Relaxed structures from a DFT study of ZnO (P63mc) with Sc on 1.39% of the Zn sites (5.9×10²⁰ cm⁻³); periodic array of neutral dopants, at the undoped r2SCAN lattice

They can include metastable forms, forms that only their symmetry keeps from distorting, and reference structures, such as a clean host or a free molecule. Many lattices were held, and may come from another functional.

A doped cell (72 O, 1 Sc and 71 Zn atoms), relaxed in r2SCAN on the undoped crystal's lattice:
144
Lattice="-9.7064 -5.604 0 -9.7064 5.604 0 0 0 -15.6349" pbc="T T T"
O -9.711 -3.742 -13.665
O -6.472 -3.736 -13.664
O -14.56 -0.934 -13.664
O -11.324 -0.933 -13.664
O -8.089 -0.934 -13.664
O -4.846 -0.935 -13.665
O -1.618 -0.934 -13.681
O -12.939 1.875 -13.665
O -9.709 1.875 -13.665
O -6.47 1.868 -13.664
O -3.231 1.862 -13.665
O -8.096 4.669 -13.665
Zn -8.085 -4.668 -13.022
Zn -11.324 -4.64 -12.989
Zn -12.942 -1.865 -13.025
Zn -9.706 -1.865 -13.025
Zn -6.474 -1.869 -13.025
Zn -3.261 -1.883 -12.989
Zn -14.562 0.932 -13.025
Zn -11.324 0.93 -13.022
Zn -8.086 0.932 -13.025
Zn -4.857 0.936 -13.022
Zn -9.68 3.721 -12.989
Zn -6.468 3.735 -13.025
O -8.092 -4.672 -11.051
O -12.941 -1.872 -11.054
O -9.707 -1.872 -11.054
O -6.467 -1.867 -11.054
O -14.557 0.937 -11.054
O -11.324 0.938 -11.051
O -8.091 0.937 -11.054
O -4.85 0.932 -11.051
O -6.475 3.737 -11.054
O -3.229 -1.865 -11.038
O -1.618 0.927 -11.038
O -9.712 3.739 -11.038
Zn -9.703 -3.734 -10.408
Zn -6.471 -3.736 -10.423
Zn -17.791 -0.932 -10.408
Zn -14.56 -0.934 -10.425
Zn -11.324 -0.934 -10.423
Zn -8.089 -0.934 -10.425
Zn -4.857 -0.932 -10.408
Zn -1.618 -0.934 -10.385
Zn -12.942 1.864 -10.408
Zn -9.706 1.864 -10.408
Zn -6.471 1.868 -10.423
Zn -3.239 1.87 -10.408
O -14.56 -0.934 -8.45
O -8.089 -0.934 -8.45
O -9.711 -3.739 -8.435
O -6.473 -3.737 -8.449
O -11.324 -0.932 -8.449
O -4.849 -0.937 -8.435
O -1.618 -0.934 -8.415
O -12.942 1.873 -8.435
O -9.706 1.873 -8.435
O -6.469 1.867 -8.449
O -3.231 1.865 -8.435
O -8.093 4.667 -8.435
Zn -8.088 -4.67 -7.819
Zn -12.941 -1.865 -7.823
Zn -9.707 -1.865 -7.823
Zn -6.473 -1.87 -7.823
Zn -3.236 -1.868 -7.792
Zn -14.562 0.933 -7.823
Zn -11.324 0.933 -7.819
Zn -8.086 0.933 -7.823
Zn -4.854 0.934 -7.819
Zn -1.618 0.935 -7.792
Zn -9.706 3.736 -7.792
Zn -6.469 3.734 -7.823
O -8.087 -4.669 -5.84
O -12.941 -1.866 -5.845
O -9.707 -1.866 -5.845
O -6.472 -1.869 -5.845
O -3.231 -1.865 -5.806
O -14.562 0.934 -5.845
O -11.324 0.933 -5.84
O -8.087 0.934 -5.845
O -4.854 0.935 -5.84
O -1.618 0.929 -5.806
O -9.711 3.739 -5.806
O -6.47 3.735 -5.845
Zn -12.951 -3.728 -5.224
Zn -9.697 -3.728 -5.224
Zn -6.47 -3.735 -5.224
Zn -17.784 -0.93 -5.224
Zn -14.56 -0.934 -5.229
Zn -11.324 -0.936 -5.224
Zn -8.089 -0.934 -5.229
Zn -4.865 -0.93 -5.224
Zn -1.618 -0.934 -5.182
Zn -12.944 1.856 -5.224
Zn -9.704 1.856 -5.224
Zn -6.472 1.869 -5.224
O -12.952 -3.726 -3.237
O -9.696 -3.726 -3.237
O -6.472 -3.737 -3.243
O -17.782 -0.93 -3.237
O -14.56 -0.934 -3.248
O -11.324 -0.932 -3.243
O -8.089 -0.934 -3.248
O -4.867 -0.93 -3.237
O -1.618 -0.934 -3.158
O -12.945 1.854 -3.237
O -9.703 1.854 -3.237
O -6.47 1.867 -3.243
Zn -11.324 -4.626 -2.665
Zn -3.273 -1.89 -2.665
Zn -9.668 3.714 -2.665
Zn -8.083 -4.667 -2.618
Zn -16.164 -1.874 -2.625
Zn -12.944 -1.854 -2.625
Zn -9.705 -1.854 -2.625
Zn -6.484 -1.874 -2.625
Zn -14.571 0.925 -2.625
Zn -11.324 0.928 -2.618
Zn -8.077 0.925 -2.625
Zn -4.859 0.937 -2.618
O -8.107 -4.681 -0.633
O -11.324 -4.636 -0.639
O -6.486 -1.882 -0.643
O -3.265 -1.885 -0.639
O -12.937 -1.847 -0.643
O -9.711 -1.847 -0.643
O -14.58 0.928 -0.643
O -8.068 0.928 -0.643
O -4.835 0.923 -0.633
O -11.324 0.955 -0.633
O -9.677 3.719 -0.639
O -6.455 3.722 -0.643
Zn -12.971 -3.685 0.001
Zn -9.677 -3.685 0.001
Zn -6.485 -3.744 -0.003
Zn -17.736 -0.934 0.001
Zn -14.56 -0.934 -0.003
Zn -11.324 -0.918 -0.003
Zn -8.089 -0.934 -0.003
Zn -4.912 -0.934 0.001
Sc -1.618 -0.934 -0.047
Zn -12.971 1.817 0.001
Zn -9.677 1.817 0.001
Zn -6.457 1.86 -0.003
